Simulation summary

CaLa2Zn3 [P4/mmm] by HSE06 → cell volume per atom 26.7 A^3/atom
RbMgAgTe2 [I-4m2, #119] by HSE06 → computed band-gap energy 2.30 eV
VZn3 [Cmcm, #63] by LDA → computed band-gap energy 0.00 eV
Mg6SnO8 [Fm-3m, #225] by MS1 (remark: doubtful) → mh* (harmonic average over directions) 1.607 m_0
alpha-Ta2C [P-3m1] by AM05 → cell volume per atom 13.6 A^3/atom; vs experimental value: volume = 13.77 Å³/atom (293 K, diffraction)
La4Cu2AuGe [Pmm2, #25] by HSE06 → computed band-gap energy 0.00 eV
Ca2GeSiN4 [I-4] by PBEsol → single-crystal elastic constant C13 99.88 GPa, single-crystal elastic constant C33 119.4 GPa, single-crystal elastic constant C44 96.32 GPa, Poisson's ratio νH in the Hill approximation 0.286, polycrystalline longitudinal sound velocity 7.431 km/s, vt (polycrystal) 4.066 km/s
TlAsF4 [C2, #5] by HSE06 → computed band-gap energy 5.69 eV
NaCaAsO4 [I-4] by PBEsol → electron effective mass 0.54 m_0
Cd3ZnS3Te [P3m1, #156], -3% (0001) biaxial strain by r2SCAN → cell volume per atom 25.2 A^3/atom
Sc2NbVSi2 [P-4m2, #115] by MACE-MPA-0 (machine-learned potential) → cell volume per atom 17.5 A^3/atom
CdZr2Au3 [P4/mmm] by PET-OMAD-S (machine-learned potential) → isotropic shear modulus μ (Hill approximation) 24.27 GPa, Hill-averaged Young's modulus 68.16 GPa, single-crystal elastic constant C11 119.7 GPa, single-crystal elastic constant C12 111.4 GPa, single-crystal elastic constant C13 117.3 GPa, single-crystal elastic constant C33 160.6 GPa
Bi2Se3 (bismuth(III) selenide) [R-3c, #167] by r2SCAN+D4 (remark: doubtful) → average high-frequency dielectric constant 15.49, n_avg (long-wavelength limit, mean over directions) 3.936; vs experimental value: Bi2Se3 (R-3m): electronic permittivity = 29 (in the basal plane)
Ti3Nb3W2Al4 [I4/mmm, #139] by HSE06 → B0 166 GPa
Rh2CuAl5 [Pm, #6] by SCAN → computed band-gap energy 0.00 eV
ScFBrI [R3m, #160] by SevenNet-l3i5+D3(BJ) (machine-learned potential) (remark: without LO-TO splitting) → highest-frequency Γ mode without LO–TO splitting 313 1/cm
Ag3Tl2BiO6 [C2/m, #12] by PBEsol (remark: doubtful: the cell and its end members may not have kept one structure) → energy relative to the composition-weighted average of AgTlO2 and AgBiO2 in their R-3m forms -26.60 meV atom⁻¹
HfTeH2 [R3m, #160] by optB88-vdW → ΔEf -0.54 eV per atom
ordered Sc0.5In0.5N [R3m, #160] by PBEsol on HSE06 bands + spin-orbit coupling → μn (directional avg., T = 300 K) 933.1 cm²/(V s), in-plane (basal) electron mobility at room temperature 1041 cm²/(V s), 300 K electron mobility along the crystallographic c-axis 717.2 cm²/(V s), electron mobility μe in the loading direction at room temperature 717.2 cm²/(V s), mean transverse electron mobility (⊥ to the loading axis, 300 K) 1041 cm²/(V s), p-type carrier mobility at room temperature (orientational average) 27.93 cm²/(V s)
ZnWO4 (zinc tungstate) [C2/c, #15] by PBEsol (remark: doubtful: it includes the strain energy of another functional's geometry) → ΔEf -1.99 eV per atom; vs experimental value: ZnWO4 (P2/c): formation enthalpy = -1231 kJ/mol (298 K, Kubaschewski's thermochemical tables)
GaBrI2 [C2/m, #12] by HSE06+D3 → computed band-gap energy 3.69 eV
Pb2Cd2SeSTe2 [Pm, #6] by N12 (remark: doubtful: the gap is so narrow that the bands may be inverted) → electron effective mass 0.19 m_0
HgGaSeI [P3m1, #156] by PET-MAD-S 1.6+D3(BJ) (machine-learned potential) → highest Γ-point phonon frequency of the simulation cell 260.4 1/cm
AgCuZnSiTeSe3 [P1, #1] by r2SCAN+D4 → ΔEf -0.37 eV per atom